DFT results

compound  symmetry  case  measured  method  remark  result
Sc6V24C25  #12  -  -  DFT (r2SCAN)  -  atomic volume 10.4 Å3/atom
Ga2Te2Se  Cc  -  -  r2SCAN+rVV10  -  mass per unit volume 5.36 g/cc; cohesive energy of the solid 3.24 eV atom⁻¹
Hf3ZrO8  #1  -  -  hybrid DFT (HSE06)  -  calculated minimum vertical gap between the valence and conduction bands 6.05 eV; calculated Eg (with SOC) 5.76 eV
InAl3N4  #121  hydrogen interstitial (H_i)  -  DFT (r2SCAN)  -  relaxation volume Ω_rel of an interstitial hydrogen atom 6.8 Å^3; difference in total cell magnetic moment (with minus without one interstitial H atom) 0.00 μ_B
LiCaAlN2  P2/m  (101) surface  -  DFT (r2SCAN)  may be polar  specific surface energy 1.49 J/m²
alpha-germanium monosulfide  -  -  formation enthalpy -69 kJ/mol (298 K)  hybrid DFT (HSE06)  -  formation energy -0.24 eV atom⁻¹
ThMg35B72  #8  -  -  DFT (r2SCAN)  -  mass per unit volume 2.92 g/cc; E_hull (compound itself excluded from the hull) 60 meV atom⁻¹; cohesive energy of the solid 4.88 eV atom⁻¹; N(EF) 0.21 per eV per atom
gahnite (zinc aluminate)  -  -  -  hybrid DFT (HSE06)  -  calculated band gap 6.05 eV
vanadium dioxide(B)  -  (0 1 0)-oriented surface  -  DFT (r2SCAN)  -  specific surface energy 0.83 J/m²
ScNiPt6  #225  -  -  DFT (r2SCAN)  -  G-modulus 88 GPa; modulus of elasticity in tension 234 GPa
emplectite (BiCuS2)  -  -  volume 21.85 Å³/atom (diffraction)  r2SCAN+D4  -  atomic volume 21.6 Å3/atom
Mn4Nb2O9  #165  -  bulk modulus 145.9 GPa (powder, high-pressure synchrotron XRD)  r2SCAN+U  -  bulk modulus 155 GPa
La2C2N  #12  -  -  DFT (r2SCAN)  -  mass per unit volume 5.90 g/cc; E_hull (compound itself excluded from the hull) 43 meV atom⁻¹; cohesive energy of the solid 6.33 eV atom⁻¹; N(EF) 0.32 per eV per atom
Sr6BeTh6F30  R-3  -  -  r2SCAN+rVV10  -  formation energy -4.16 eV atom⁻¹
Sr15GeO16  R3m  -  -  DFT (r2SCAN)  -  bulk modulus 84 GPa
SmYGe2  #11  -  -  DFT (r2SCAN)  -  average vacancy-set energy 1.91 eV
Hf9TiSnO21  P-1  -  -  hybrid DFT (HSE06)  -  calculated band gap 2.69 eV
HgMn6O13  #2  -  -  r2SCAN+U  -  mass per unit volume 4.97 g/cc; E_hull (compound itself excluded from the hull) 39 meV atom⁻¹
NbMo3B4  #8  -  -  DFT (r2SCAN)  -  magnetic moment per atom 0.00 μ_B/atom
KTlTiO3  #57  -  -  hybrid DFT (HSE06)  -  calculated minimum vertical gap between the valence and conduction bands 3.35 eV; calculated Eg (with SOC) 3.07 eV
Cs2CaSiO4  #29  -  -  DFT (r2SCAN)  -  formation energy -2.67 eV atom⁻¹
CsGaCl4 (cesium tetrachlorogallate)  #62  -  -  r2SCAN+rVV10  -  magnetic moment per atom 0.00 μ_B/atom
Ba2Ca3B2C3N4  #69  (3 1 1)-oriented surface  -  DFT (r2SCAN)  may be polar  specific surface energy 1.06 J/m²
Fe10Si3Te3  P21/m  -  -  DFT (r2SCAN)  the magnetic order is undecided  magnetic moment per atom 0.00 μ_B/atom